1T-HfS2 (P-3m1) by r2SCAN+D3(BJ) -> theoretical energy gap 1.36 eV [experiment: band gap = 1.96 eV (n-type)]
Ni3Ba (R-3m), -1.5% biaxial strain in the (0001) plane by MACE-MPA-0 (machine-learned potential) -> E(ε) − E(0) 6.313 meV atom⁻¹, mean in-plane stress σ∥ (positive = tensile) -3.439 GPa
2H delafossite AlCuO2, +1.6% uniaxial strain along [11-20] by PET-OMat-S (machine-learned potential) -> atomic volume 10.3 Å³ per atom [experiment: unstrained AlCuO2 (P63/mmc): volume = 9.99 Å³/atom (diffraction)]
BiSn2AsSe2S3 (Cm) by r2SCAN meta-GGA (remark: doubtful: the gap is so narrow that the bands may be inverted) -> direction-averaged hole mass mh (harmonic mean) 0.394 m₀
GaO (Imm2) by CHGNet 0.3.0 (machine-learned potential) -> atomic volume 15.9 Å³ per atom
Zn2Ni9Fe (P4/mmm), -2% biaxial strain in the (001) plane by GAM -> net spin moment 0.61 μB per atom
rhombohedral Bi2Se3 (R-3m), +3% uniaxial strain along [1-100] by HSE06+D3 -> atomic volume 29.4 Å³ per atom [experiment: unstrained Bi2Se3 (R-3m): volume = 28.38 Å³/atom (diffraction)]
Rb2Se5 (C2/m) by B1WC -> atomic volume 30.0 Å³ per atom [experiment: Rb2Se5 (P212121): volume = 32.22 Å³/atom (diffraction)]
Al2F3 (C2/m) by PET-MAD-S 1.6 (machine-learned potential) (remark: without LO-TO splitting) -> highest Γ-point phonon frequency 630 cm-1
Sc4C2SbAs (P-6m2), +0.5% biaxial strain in the (11-20) plane by DFT (PBEsol) -> atomic volume 16.8 Å³ per atom
Xe (P6_3/mmc) by HSE06+D3 -> theoretical energy gap 7.38 eV [experiment: Xe (solid): band gap = 9.28 eV (Wannier exciton series limit, exciton absorption spectra)]
Zr2GeC MAX phase (P6_3/mmc), +1.5% biaxial strain in the (0001) plane by HSE06 hybrid DFT -> atomic volume 16.7 Å³ per atom